At the DD-r²SCANH with spin-orbit coupling level, tetragonal LaAgOTe (P4/nmm, #129) shows a calculated bandgap of 2.51 eV.
At the HSE06 level, ThCr2Si2-type BaRu₂As₂ shows a calculated bandgap of 0.00 eV. Experimentally, it has a band gap of 0 eV (metallic, no gap).
According to DD-r²SCANH with spin-orbit coupling, monoclinic rubidium hafnium oxide (Rb₂HfO₃) (C2/m, #12) has a calculated bandgap of 6.36 eV.
According to HSE06, trigonal cesium silver rhenium oxide (CsAgRe₂O₈) (P3̄m1, #164) has a calculated bandgap of 4.82 eV.
At the DD-RSH-CAM with spin-orbit coupling level, orthorhombic thallium indium chloride (TlInCl₂) (Pnma, #62) shows a calculated bandgap of 2.35 eV.
According to r²SCAN+U+rVV10, orthorhombic W₂HI₅ (Amm2, #38) has a calculated bandgap of 2.66 eV.
At the r²SCAN+rVV10 level, tetragonal LiAl(BH₄)₄ (I4̄, #82) shows a calculated bandgap of 6.49 eV.
At the HSE06 level, tetragonal Na₂B₃O (I4/mmm, #139) shows a calculated bandgap of 2.34 eV.
According to PBE, orthorhombic tantalum iridium boride (Ta₃Ir₂B₆) (Amm2, #38) (without spin polarization) has a calculated bandgap of 0.00 eV.
At the r²SCAN+U level, monoclinic yttrium molybdenum oxide (Y₅Mo₂O₁₂) (C2/m, #12) shows a calculated bandgap of 0.94 eV.
According to HSE06, rhombohedral Pb₂Bi₄Sb₂Te₁₁ (R3̄m, #166) has a calculated bandgap of 0.86 eV.
According to PBE, ZrNCl (R-3m) has a calculated bandgap of 1.86 eV. In experiments on ZrNCl (R-3m), the band gap is 2.5 eV.